First-principles data

TiN, -0.75% (001) biaxial strain
functional: MEAM (force field)
remark: without LO-TO splitting
highest zone-center phonon: 493 cm-1

Zr₂N₂O in P2₁/m
functional: PET-MAD-S 1.6 (machine-learned potential)
remark: without LO-TO splitting
highest zone-center phonon: 682 cm-1

SnSi₂ in Imm2, [010]–[001] shear strain: +3.38%
functional: GGA-PBE
calculated band gap: 0.3 eV

V₂CoNiSi₈ in R3m
functional: rev-vdW-DF2
density of states within about 0.4 eV of the Fermi level: 0.449 states/eV per atom

InGaAlP3 in P3m1, -1% biaxial strain in the (0001) plane
functional: r²SCAN
calculated band gap: 1.6 eV

ordered InTe₀.₂₅Se₀.₃₇₅S₀.₃₇₅ in Cm
functional: PET-OMat-S+D3(BJ) (machine-learned potential)
volume: 30 Å³/atom

CaTiO₃ in R3m
functional: GW (G₀W₀@PBE)
calculated band gap: 4.1 eV
experimental value: CaTiO3 (Pnma): band gap = 3.51 eV (powder, 295 K, UV-vis)

Ru₂PtNi in P4/mmm, -2.4% strain applied along the [100] axis
functional: GGA-PBEsol
density of states within about 0.2 eV of the Fermi level: 1.698 states/eV per atom
mean Fermi velocity: 2.945 10⁵ m/s
energy relative to the unstrained cell: 7.487 meV/atom
uniaxial stress, positive in tension: -7.154 GPa

Pt6CoNiSi8 in Cm, +2% biaxial strain in the (001) plane
functional: SevenNet-l3i5 (machine-learned potential)
volume: 15 Å³/atom

LaScO₃ in R3̄c, pressurized to 6 GPa
functional: GGA-PBEsol
electron effective mass: 1.01 m_e

Mo₃CrS₄Se₄ in P3m1, +1.6% strain applied along the [112̄0] axis
functional: r²SCAN+rVV10
calculated band gap: 0.0 eV

SmTe in Fm-3m
functional: PET-OMat-S (machine-learned potential)
formation energy: -1.4 eV/atom

Si2N2O in Cmc21, -2.4% biaxial strain in the (001) plane
functional: GGA-PBEsol
remark: doubtful
hole mass (harmonic mean over directions): 4.828 m_e

CdTeMoO6, sheet, +3% uniaxial strain in its plane, at right angles to a shortest lattice vector
functional: PBE0@PBE
calculated smallest direct gap: 5.532 eV

Ca₇CoPt₂O₁₂ in C2
functional: PBE+U
lattice constant a: 9.217 Å
lattice constant b: 9.316 Å
lattice constant c: 6.570 Å
β of the conventional cell: 91.40 °

CdAlS₂Cl in P2/m
functional: r²SCAN
shortest distance from S to its first shell of neighbours: 2.308 Å
longest distance from S to its first shell of neighbours: 2.525 Å

FeTe in Cmcm, on the lattice of VTe
functional: HSE
magnetic moment: 0.0 μB/atom

alpha-WO₃ in P4/nmm
functional: r²SCAN+rVV10
transverse speed of sound in a polycrystal: 3.834 km/s
elastic Debye temperature: 528.0 K
experimental value: WO3 (phase not stated): Debye temperature = 380 K (1 to 55 K, calorimetric, heat capacity)

ordered Cd₀.₅Zn₀.₅PS₃ in C2, +1% (001) biaxial strain
functional: PBE+D3(BJ)
volume: 21 Å³/atom

PdPtSbBi in P3m1
functional: GGA-PBEsol
volume: 21 Å³/atom

SnGeSi₄ in Cm, +2.4% strain applied along the [100] axis
functional: GGA-PBE
calculated band gap: 0.0 eV

ordered InSbS₁.₅TeSe₀.₅, sheet, at the lattice parameters of Bi₂Sb₂S₃Te₂Se
functional: GLLB-SC
electron effective mass: 0.20 m_e

Al₂InN₃ in Cmc2₁, +3% (001) biaxial strain
functional: GGA-PBE
lattice constant a: 10.13 Å
lattice constant b: 5.825 Å
lattice constant c: 5.152 Å
density: 4.606 g/cm³
mean distance to the nearest neighbour: 1.975 Å
shortest distance from N to its first shell of neighbours: 1.920 Å

SiBr₄ in P2₁/c, +0.75% strain applied along the [001] axis
functional: r²SCAN+rVV10
electron effective mass: 0.68 m_e

SnPbO₂ in Cm
functional: rev-vdW-DF2
mean distance from the Pb site to its 2 nearest neighbours: 2.310 Å

MgZn₂O₃ in P3m1
functional: GGA-PBE
lattice constant a: 3.295 Å
lattice constant c: 15.73 Å
density: 4.560 g/cm³
mean distance to the nearest neighbour: 1.997 Å
shortest distance from Mg to its first shell of neighbours: 1.985 Å
longest distance from Mg to its first shell of neighbours: 2.001 Å

MoFe₂B₄ in Immm, +0.75% strain applied along the [001] axis
functional: LAK
remark: doubtful: the cells may be in different spin or electronic states, so their differences needn't come from the stated change
density of states within about 0.2 eV of the Fermi level: 0.471 states/eV per atom
spin polarisation near the Fermi level: -25.12 %
largest spin moment on one atom: 2.055 μB

MoSSe in P63mc, +2.4% biaxial strain in the (0001) plane, other dimensions held
functional: GFN1-xTB (tight binding)
remark: doubtful: it relaxed to a cell whose proportions differ from the given one's by over 8%
lowest optical phonon at the zone centre (negative if imaginary): 12.66 cm⁻¹

diamond (C)
functional: PET-OMat-S (machine-learned potential)
remark: without LO-TO splitting
highest zone-center phonon: 1244 cm-1
experimental value: highest zone-centre phonon = 1332 cm⁻¹ (diamond, single crystal, Raman)

CuZr in Pm3̄m, +3% (111) biaxial strain
functional: LDA
remark: doubtful
mean in-plane stress, positive in tension: 5.787 GPa

Si₂C₃ in I4̄m2, +2.4% strain applied along the [001] axis
functional: r²SCAN
lattice constant a: 2.957 Å
lattice constant c: 21.82 Å
density: 3.209 g/cm³
mean distance to the nearest neighbour: 1.825 Å
shortest distance from Si to its first shell of neighbours: 1.864 Å
longest distance from Si to its first shell of neighbours: 1.870 Å

CoNiSi4 in P4/mmm, at 6 GPa
functional: GGA-PBEsol
volume: 12 Å³/atom